First-principles data

TiSn9O20 (space group C2/m) / HSE06 / calculated band gap with spin-orbit coupling 3.27 eV
CaCu2Al2 (space group P4/nmm) / r2SCAN / unscreened plasma energy of free electrons 5.87 eV / least unscreened plasma energy over polarisations 4.77 eV / lowest plasmon 12.97 eV / plasmonic quality −ε1/ε2 at 633 nm 1.2 / sunlight absorbed by an opaque piece 25 % / daylight through a 10 nm film 37 %
Fe2Ga9 (space group P2_1/c, No. 14) / r2SCAN / elastic constant (C44) 69.6 GPa / elastic constant (C55) 45.5 GPa / elastic constant (C66) 60.2 GPa / elastic constant (C15) -20.4 GPa / elastic constant (C25) 1.7 GPa / elastic constant (C35) -16.0 GPa
Sc2(SeO4)3 (space group P2_1/c, No. 14) / r2SCAN / volume 15.1 Å³ per atom [experimental value: volume = 15.02 Å³/atom (diffraction)]